WSe₂ (tungsten diselenide) in P6̄m2 / r2SCAN+D3(BJ) / harmonic average of the effective mass of holes over crystal directions: 1.057 m_e [measured: WSe2 (monolayer, P63/mmc): hole mass = 0.45 m_e (monolayer, temperature dependence of Shubnikov-de Haas oscillation amplitude)]
Ga1 O3 Sc1 in P6₃/mmc, fixed ScInO₃ cell / LDA / harmonic average of the effective mass of holes over crystal directions: 0.531 m_e
C1 Cl6 In4 O1 in R3m / rVV10 (remark: doubtful) / harmonic average of the effective mass of holes over crystal directions: 1.150 m_e
C4Cl4S3 in P-1, at 2 GPa / r2SCAN+D3(BJ) / harmonic average of the effective mass of holes over crystal directions: 3.220 m_e